Simulation summary

crystal, space group, case, expt., method, remark, result
cubic Fe3Ag, No. 221, -, -, DFT-PBE, -, total magnetic moment per atom 2.04 Bohr magnetons per atom
rhombohedral PbSnSSe, No. 160, -, -, DFT-HSE06, "doubtful: the step to a band edge, which was taken from another method's bands, may not hold here", calculated band gap E_g 0.00 eV
orthorhombic GeHf2O6, No. 21, -, -, DFT-r2SCAN, -, m_e* 0.61 m0
MnBi2S4, -, "2D sheet, -1% biaxial strain in its plane", -, DFT-PBEsol, -, ionization potential 5.44 eV
tetragonal Fe4Co3Ni, No. 139, -, -, EAM (force field), -, elastic stiffness coefficient c44 122.7 GPa; ν_H 0.341; longitudinal sound speed in the polycrystalline material 5.520 km/s; shear sound speed (polycrystalline) 2.714 km/s; Θ_D (elastic) 403.1 K
orthorhombic NiGe, Pnma, -, "a = 5.4, b = 3.45, c = 5.85 Å (powder, X-ray diffraction, on the paper's own axes)", DFT-PBE, -, density 7.936 g/cm^3; mean nearest-neighbour (NN) spacing 2.355 angstrom; unit-cell edge length a 5.398 angstrom; lattice constant b 3.484 angstrom; c-axis length 5.845 angstrom; mean Ni-site bond distance (CN = 10) 2.588 angstrom
K2NiV2O7, P2, -, -, PBE+U, -, enthalpy of formation -2.23 eV atom⁻¹
monoclinic TiPtNi2Si4, No. 6, -, -, DFT-PBEsol, -, enthalpy of formation -0.51 eV atom⁻¹
trigonal Ge5Si, No. 164, -, -, PW91, -, B_0 62 GPa
NaTaN2, R-3m, -, "a = 3.139, c = 16.925 Å", DFT-PBEsol, -, unit-cell edge length a 3.111 angstrom; c-axis length 16.92 angstrom; density 8.146 g/cm^3; mean nearest-neighbour (NN) spacing 2.200 angstrom; minimum first-shell distance around Ta 2.102 angstrom; longest Ta bond length in the first coordination shell 2.102 angstrom
cinnabar-type HgSe, -, "+4.5% biaxial strain in the (10-10) plane, other dimensions held", unstrained HgSe (F-43m): band gap 0.0 eV (zero-gap material), HSE06@PBE, -, calculated minimum direct energy gap 1.472 eV
WGeSi, C2/m, -, -, DFT-PBEsol, doubtful, DOS within ~0.2 eV of E_F 0.164 states/eV per atom